PW91 run on rocksalt gallium arsenide finished: V/N = 20 Å³ per atom; vs experimental value: GaAs (F-43m): volume 22.59 Å³/atom (diffraction)
PET-OMat-S (machine-learned potential) run on orthorhombic Fe2 Ni2 Pd3 Pt1 (Amm2), +3.6% uniaxial strain along [010] finished: V/N = 14 Å³ per atom
DFT (PBE) run on tetragonal S4 Sn1 Ti1 (I-4m2), at 3 GPa finished: V/N = 23 Å³ per atom
DFT (PBEsol) run on orthorhombic Ir1 Mn1 Si1 (Pnma) finished: V/N = 14 Å³ per atom
SevenNet-l3i5 (machine-learned potential) run on tetragonal Ge2 S1 Te1 (P4/mmm) finished: V/N = 24 Å³ per atom
PBE+U run on tetragonal Li1 Mn2 O4 Sc1 (P4/nmm) finished: V/N = 12 Å³ per atom
CHGNet 0.3.0+D3(BJ) (machine-learned potential) run on trigonal S4 Ti1 Zr1 (P-3m1), -1.2% biaxial strain in the (0001) plane finished: V/N = 20 Å³ per atom
PET-OMAD-S (machine-learned potential) run on hexagonal N3 Nb1 Ta2 (P-6), -0.5% biaxial strain in the (10-10) plane finished: V/N = 11 Å³ per atom